crystal  space group  case  functional  remark  result  experimental value
monoclinic CrIn2N3Y6  C2/m  -  MACE-MPA-0 (machine-learned potential)  -  bulk elastic modulus 77 GPa  -
1T-hafnium(IV) selenide  -  -1.6% uniaxial strain along [1-100]  DD-PBE0  -  calculated minimum vertical band gap 1.869 eV  unstrained HfSe2 (1T, P-3m1): smallest direct gap 2.02 eV (reflectivity)
orthorhombic Al2BInP4  Amm2  -  BEEF-vdW  -  formation energy -0.22 eV/atom  -
tetragonal AgPt5  P4/mmm  -  r2SCAN  -  lowest q = 0 optical phonon frequency ν_opt (minus sign if imaginary) 43.26 cm^-1  -
monoclinic As3B4P  Cm  -  PBEsol  -  formation energy -0.11 eV/atom  -
HfTi4S10  C2/m  +1.6% biaxial strain in the (001) plane, other dimensions held  PBEsol0  -  calculated band gap E_g 1.56 eV  -
tetragonal RhTa  P4/nmm  -  r2SCAN  without LO-TO splitting  highest optical phonon frequency at Γ 197 cm^-1  -
tetragonal AlGeSc  I4/mmm  -  HSE06  doubtful: it includes the strain energy of another functional's geometry  formation energy -0.64 eV/atom  -
TiNi2Si  P63/mmc  -  HSE06  -  calculated band gap E_g 0.00 eV  -
NiAs-type magnesium selenide  P63/mmc  -  PBEsol+D4  without LO-TO splitting  highest optical phonon frequency at Γ 376 cm^-1  -
hexagonal AuC2SnV4  P-6m2  -  PBEsol  -  elastic stiffness c33 315.5 GPa; elastic stiffness c44 89.77 GPa; ν (Hill average) 0.294; longitudinal sound velocity v_l (polycrystalline) 5.901 km/s; polycrystalline shear wave velocity 3.187 km/s; Θ_D (elastic) 455.2 K  -
V4C3  C2/m  -  r2SCAN  -  formation energy -0.59 eV/atom  -
tetragonal AsB5N2P2  I-4m2  -  MACE-MPA-0 (machine-learned potential)  without LO-TO splitting  highest optical phonon frequency at Γ 760 cm^-1  -
trigonal NOPTh2  P3m1  -  HISS  -  calculated band gap E_g 2.28 eV  -
Li2AgAsS4  I-42m  +4.5% biaxial strain in the (100) plane, other dimensions held  r2SCAN  -  static dielectric constant ε_0 8.4  -
Ga3AlPAs3  Amm2  -  PBEsol  -  formation energy -0.36 eV/atom  -
rhombohedral ordered MgS0.8Te0.2  R3m  -  PBEsol  -  lowest q = 0 optical phonon frequency ν_opt (minus sign if imaginary) 32.09 cm^-1  -
trigonal ordered Mg2Sn0.5Si0.5O4  P3m1  -  PBEsol  -  effective mass of electrons 0.41 m₀  -
hexagonal GaPtTa  P63/mmc  -  r2SCAN  -  near-Fermi-level density of states (DOS, window half-width ≈ 0.2 eV) 0.645 states/eV per atom  -
AlRhF6  R-3  +1.5% uniaxial strain along [1-100]  vdW-DF-C09  -  volume per atom 10.7 A^3/atom  -
tetragonal HKRb2Te  P4/mmm  +3% uniaxial strain along [100]  PBEsol  -  lowest q = 0 optical phonon frequency ν_opt (minus sign if imaginary) 31.55 cm^-1; ε_∞ (isotropic average) 4.002; orientationally averaged refractive index in the long-wavelength limit 2.001  -
rhombohedral ordered Cd0.5Zn0.5Se0.5Te0.5  R3m  -  Stillinger-Weber (force field)  without LO-TO splitting  highest optical phonon frequency at Γ 301 cm^-1  -
delafossite copper indium oxide  R-3m  +1.5% uniaxial strain along [11-20]  PBEsol  -  strain energy 1.212 meV atom⁻¹; axial stress under uniaxial loading (tensile positive) 1.888 GPa  -
orthorhombic CaN2Ti  Pmmn  -  LDA  -  formation energy -2.01 eV/atom  -
Zr8Fe3Ni  P422  -  PET-OMat-S (machine-learned potential)  -  lowest q = 0 optical phonon frequency ν_opt (minus sign if imaginary) 79.64 cm^-1  -
cubic Al2NOSc6  Fm-3m  -  TM  -  formation energy -1.32 eV/atom  -
monoclinic CuGaHg2STe3  Cm  +1.2% biaxial strain in the (001) plane  PET-OMAD-S+D3(BJ) (machine-learned potential)  without LO-TO splitting  highest optical phonon frequency at Γ 303 cm^-1  -
tetragonal ordered Mg0.5Hg0.5S  P-4m2  -  LDA  -  effective mass of electrons 0.15 m₀  -
8H-zinc monosulfide  -  -3.6% biaxial strain in the (10-10) plane, other dimensions held  MACE-MPA-0 (machine-learned potential)  -  lowest q = 0 optical phonon frequency ν_opt (minus sign if imaginary) 29.96 cm^-1  -
cubic ordered Hg0.25Mg0.75Se  P-43m  -  r2SCAN  -  volume per atom 27.0 A^3/atom  -
triclinic AsSSe2Zn  P-1  -  HSE06+D3(BJ)  -  bulk elastic modulus 38 GPa  -
monoclinic ordered AlSi0.25Ge0.75P  Cm  -  r2SCAN  doubtful  ε_∞ (isotropic average) 9.582; orientationally averaged refractive index in the long-wavelength limit 3.095  -